crystal & symmetry & case & theory & result & experiment \\
\hline
CsK₃AuCl₃ & Pm3̄m, no. 221 & +1.5% isotropic strain within the (111) plane & HISS+SOC & theoretical minimum vertical band gap 4.517 eV & - \\
ordered Mg₀.₇₅Zn₀.₂₅O & Pm3̄m, no. 221 & -4.5% axial strain in the [111] direction & r2SCANh & theoretical minimum vertical band gap 5.134 eV & - \\
AlGeTe₃ & P3̄1m, no. 162 & in the AlSiTe₃ lattice & HSE06 & theoretical minimum vertical band gap 1.588 eV & - \\
KRb3Pd2H4 & Amm2 & -0.8% uniaxial strain along [010] & HSE06 & theoretical minimum vertical band gap 1.905 eV; E(ε) − E(0) 0.145 meV/atom; uniaxial normal stress (compression negative) -0.245 GPa & - \\
Mg6CdZnSe8 & P4/mmm & - & HSE06 & theoretical minimum vertical band gap 0.802 eV & - \\
MgZn2PBr3 & Pm & on the lattice of CdZn2PBr3 & GW (G0W0 from r2SCAN) & theoretical minimum vertical band gap 3.494 eV & - \\
β-cristobalite SiO₂ & I4̄2d, no. 122 & +1.6% biaxial strain parallel to (001), zero out-of-plane strain & r2SCANh & theoretical minimum vertical band gap 7.311 eV; E(ε) − E(0) 0.382 meV/atom; average in-plane normal stress (+ tensile, − compressive) 0.866 GPa & unstrained SiO2 (P42/mnm): optical gap 8.75 eV (single crystal, 290 K, optical absorption threshold) \\
AuCuSc₂Te₄ & I4̄2m, no. 121 & - & HISS & theoretical minimum vertical band gap 2.039 eV; orientationally averaged effective hole mass (harmonic average) 1.042 m₀ & - \\
Sr₂GeO₄ & I4/mmm, no. 139 & - & HSE06 & theoretical minimum vertical band gap 5.003 eV & - \\
MgCd₂STe₂ & C2, no. 5 & - & WC & theoretical minimum vertical band gap 0.344 eV & - \\
ordered Zn₀.₅Hg₀.₅Te & P3m1, no. 156 & +3% isotropic strain within the (112̄0) plane & MGGAC & theoretical minimum vertical band gap 0.847 eV & - \\
ordered Al₀.₅Sc₀.₅N & C2/m, no. 12 & - & HSE06 & theoretical minimum vertical band gap 2.386 eV & - \\
Mn₂SnS₄ & Cmmm, no. 65 & +1.5% shear deformation between [010] and [100] & r2SCAN & theoretical minimum vertical band gap 1.042 eV & - \\
Ca₃SnS₄ & P4/mmm, no. 123 & at 6 GPa & HSE06 & theoretical minimum vertical band gap 0.432 eV & - \\
Ca₂Al₂Se₅ & P3̄m1, no. 164 & +1.5% biaxial strain parallel to (0001), zero out-of-plane strain & HSE06+D3 & theoretical minimum vertical band gap 1.586 eV; E(ε) − E(0) 3.730 meV/atom; average in-plane normal stress (+ tensile, − compressive) 1.522 GPa & - \\
BaHfBi2O8 & C2/m & - & evGW@r2SCAN & theoretical minimum vertical band gap 2.458 eV & - \\
CsAlSi & P63/mmc & - & HSE06 & theoretical minimum vertical band gap 0.571 eV & - \\
rock-salt MgSe & - & -3% axial strain in the [111] direction & DD-r2SCANH & theoretical minimum vertical band gap 4.205 eV & unstrained MgSe (zinc blende, F-43m): band gap 4.05 eV (300 K) \\
Au₃SiF₇ & Cm, no. 8 & - & N12-SX & theoretical minimum vertical band gap 1.652 eV & - \\
SnSi₅ & Imm2, no. 44 & - & B3PW91 & theoretical minimum vertical band gap 1.611 eV & - \\
CsNO₃ & R3m, no. 160 & - & HSE06 & theoretical minimum vertical band gap 5.274 eV & - \\
LuTaO₄ & P2/c, no. 13 & +1.6% axial strain in the [010] direction & r2SCAN+rVV10 & theoretical minimum vertical band gap 4.967 eV & - \\
NBrCl & P1̄, no. 2 & +2.4% biaxial strain parallel to (100), zero out-of-plane strain & rVV10 & theoretical minimum vertical band gap 1.489 eV & - \\
RbCaSb & P4/nmm & - & HSE06 & theoretical minimum vertical band gap 2.262 eV & - \\
Al4AsSb3 & P-4m2 & -2% uniaxial strain along [100] & LDA & theoretical minimum vertical band gap 0.777 eV & - \\
KZrPO₅ & C2/c, no. 15 & - & RS-DDH & theoretical minimum vertical band gap 6.921 eV & - \\
zinc-blende BeSe & F4̄3m, no. 216 & +2.4% biaxial strain parallel to (111), zero out-of-plane strain & evGW0@r2SCAN & theoretical minimum vertical band gap 5.617 eV & unstrained BeSe (zincblende, F-43m): smallest direct gap 5.5 eV (direct gap at zone centre) \\
CdCN₂ & R3̄m, no. 166 & -0.5% isotropic strain within the (0001) plane & HSE06 & theoretical minimum vertical band gap 3.726 eV & - \\
LiMgInO₃ & Imm2, no. 44 & - & HSE06 & theoretical minimum vertical band gap 4.506 eV & - \\
S & Cmme, no. 67 & - & rev-vdW-DF2 & theoretical minimum vertical band gap 0.796 eV & - \\
InCl & Cmcm & - & r2SCAN+rVV10 & theoretical minimum vertical band gap 1.253 eV & - \\
ZrSe₂ & R3̄m, no. 166 & +0.75% isotropic strain within the (0001) plane & HSE06+D3 & theoretical minimum vertical band gap 1.876 eV; E(ε) − E(0) 1.131 meV/atom; average in-plane normal stress (+ tensile, − compressive) 0.942 GPa & unstrained ZrSe2 (P-3m1): smallest direct gap 1.61 eV \\